Computed values

We ran PBEsol on a neutral vacant O site (site 2 of 2) in O₄Sn₃ (Pbam) (Sn-rich case, periodic cell with 42 atoms) and found that its formation energy is 1.39 eV.

When Au₈ScTa (P4/m) is calculated with MACE-MPA-0 (machine-learned potential), the formation energy is -0.26 eV/atom.

When Al₄Ni₃Ru₂Ti (110) (P4mm) (8.4 Å slab) is calculated with SevenNet-l3i5 (machine-learned potential), the surface energy is 1.80 J/m2.

We ran BEEF-vdW on CoCuNi₂ (R3̄m) and found that its magnetic moment is 0.68 μB/atom.

When a substitutional Mo impurity at the Zr site (8-fold site) in Ge₄Zr₅ (P6₃/mcm) (1 out of 20) is calculated with optB88-vdW (remark: doubtful: it includes the strain energy of another functional's geometry), the substitution energy is 1.06 eV.

When Cr₂Mg₂O₇ (110) (C2/m) (4.9 Å slab) is calculated with PBEsol, the surface energy is 0.75 J/m2.

When a substitutional Ge impurity at the Ni site (site 2 of 2) in Ni₂O₆SbSc (R3) (1 out of 8) is calculated with r2SCAN, the net spin moment of the cell is 2 μB and the largest spin moment on one atom is 1.631 μB.

We ran r2SCAN on CaMgO₈W₂ (I4̄) (remark: doubtful) and found that its electron effective mass is 2.47 m_e.

We ran PET-OMat-S (machine-learned potential) on Al₃Cu₅Pt₄Ta₂Ti₂ (Fmm2) and found that its volume is 14.7 Å³/atom.

We ran HISS on AsBiTe₃ (P2₁/m) (remark: doubtful) and found that its electron effective mass is 0.18 m_e.

We ran r2SCAN+SOC on the (10-10) surface of Y6AlTe2 (P-62m) (21.3 Å film) (remark: doubtful: it includes the strain energy of another functional's geometry) and found that its surface energy is 0.68 J/m2.

When Sc4Pt2Ag (R-3m) is calculated with r2SCAN, the volume is 20.1 Å³/atom.

When the (001) surface of Hf4TaN4 (I4/m) (6.8 Å film) is calculated with HSE06, the density of states within about 0.2 eV of the Fermi level is 0.334 states/eV per atom.

We ran HISS on the (010) surface of TlInTiF6 (Cm) (6.0 Å film) and found that its ionization potential is 6.71 eV.

We ran PBEsol on a neutral Al-on-As antisite in InAl4AsSb4 (R3m) (70-atom cell) (remark: doubtful: the moment doesn't fit the electron count, so bands are partly filled on this k-mesh) and found that its net spin moment of the cell is 0.999 μB and its largest spin moment on one atom is 0.143 μB.

We ran r2SCAN on CuInSe₄Sn (Imma) and found that its volume is 24.2 Å³/atom.

When Al₄Ba₃ (100) (Immm) (11.4 Å slab) is calculated with TASK, the calculated band gap is 0.00 eV.

When As substituting for S in KScS2 (R-3m) (1 in 14) is calculated with GAM, the calculated widest gap near the Fermi level is 1.086 eV and the calculated gap between filled and empty levels is 0.112 eV.

When BLaS₃ (100) (P2₁/m) (10.0 Å slab) is calculated with PBEsol, the ionization potential is 5.52 eV.

When MoTaAs3 (C2/m) is calculated with PBEsol, the formation energy is -0.33 eV/atom.

When GeS₂ (Fdd2) is calculated with PBEsol+D3(BJ), the calculated smallest direct gap is 2.407 eV.

When Al₃AsInSb₃ (010) (Cm) (4.3 Å slab) is calculated with LDA, the calculated band gap is 1.53 eV.

We ran GAM on Zr substituting for Nb (14-fold site) in Ta2Nb2W7Mo (P3m1) (1 in 6) and found that its substitution energy is 0.97 eV.

When the (10-10) surface of NiWP2 (P63/mmc) (11.5 Å film) is calculated with r2SCAN+rVV10, the work function is 5.13 eV.

We ran HSE06 on Fr2TlRhF6 (Fm-3m) and found that its electron effective mass is 0.97 m_e.

We ran r2SCAN+rVV10 on neutral antisite Al on the Ni sublattice in Al₃Nb₂Ni (P6₃/mmc) (simulation box of 36 atoms) (remark: doubtful: the average over energy may be far from the value at the Fermi level itself, and can even change the other way) and found that its density of states within about 0.4 eV of the Fermi level is 0.386 states/eV per atom.

We ran PBEsol on neutral antisite Sn on the Au sublattice in Au₄SnSr (F4̄3m) (24-site supercell, all Δμ = 0 relative to the elemental phases) (remark: doubtful) and found that its formation energy is 0.06 eV.

We ran HSE06 on BrO₄Tl (001) (Pnma) (7.6 Å slab) and found that its calculated band gap is 4.90 eV.

We ran r2SCAN on DyOF (R-3m) and found that its volume is 13.3 Å³/atom.

In experiments on Sr2SnO4 (Cmce), the optical gap is 4.6 eV (roughly, at an unstated temperature, by optical absorption). When Sr2SnO4 (Cmce) is calculated with HISS, the calculated widest gap near the Fermi level is 5.657 eV and the calculated gap between filled and empty levels is 5.657 eV.

When Hf₂Sn (101) (I4/mcm) (12.9 Å slab) is calculated with PBEsol, the surface energy is 1.65 J/m2.

We ran PBEsol on a substitutional Ru impurity at the Co site (site 2 of 7) in Co₇FeNi₂ (P3m1) (14.3% Ru-doped) and found that its density of states within about 0.4 eV of the Fermi level is 1.112 states/eV per atom, its spin polarisation near the Fermi level is -34.12 %, its net spin moment of the cell is 12.65 μB and its largest spin moment on one atom is 2.378 μB.